Simulation summary

orthorhombic SnSi4CGe4 (Imm2, #44) by PET-OMAD-S (machine-learned potential) => K0 85 GPa
hexagonal ReSTe (P6_3mc, #186) by PBE+D3(BJ) => lowest zone-center optical phonon frequency (negative if imaginary) 23.96 cm-1
cubic LiPdAgIn (F-43m, #216), (110)-oriented surface, 4.5-Å-thick slab by GGA-PBEsol => surface energy σ 1.01 J/m2
Nb3Sb (Pm-3n) by WC (remark: doubtful: it includes the strain energy of another functional's geometry) => heat of formation -0.32 eV per atom
BNbO4 (I41/amd), (110) surface, 4.4 Å film by GGA-PBE (remark: doubtful: it includes the strain energy of another functional's geometry) => surface energy σ 1.16 J/m2
trigonal V3Co2NiSi3 (P3m1, #156) by r²SCAN+rVV10 => density of states N(E) averaged over approximately EF ± 0.4 eV 0.404 states/eV per atom, spin polarisation of the electronic states near the Fermi level 45.58 %, highest spin magnetic moment among all atomic sites 0.829 μ_B
L10 NiMn (P4/mmm, #123), (110)-oriented surface, 6.1-Å-thick slab by GGA-PBE => magnetic moment 2.21 μ_B/atom
beta-AlGaO3 (C2/m) by GGA-PBE => average volume per atom 10.4 Å^3/atom
rhombohedral Y2O3 (R-3c, #167), (0001)-oriented surface, 14.9-Å-thick slab by HSE06@PBE => electron affinity 0.96 eV; vs experiment: Y2O3 (Ia-3): electron affinity = 1.84 eV
ZrTiO4 (P21212) by LAK => calculated bandgap 3.20 eV; vs experiment: ZrTiO4 (alloy, Pbcn): band gap = 3.65 eV (diffuse reflectance at room temperature)
orthorhombic TaW (Cmmm, #65), (100)-oriented surface, 11.2-Å-thick slab by r²SCAN => density of states N(E) averaged over approximately EF ± 0.2 eV 1.019 states/eV per atom
GaAlP2 (R3m), (11-20) surface, 5.8 Å film by LAK (remark: doubtful: it includes the strain energy of another functional's geometry) => surface energy σ 1.07 J/m2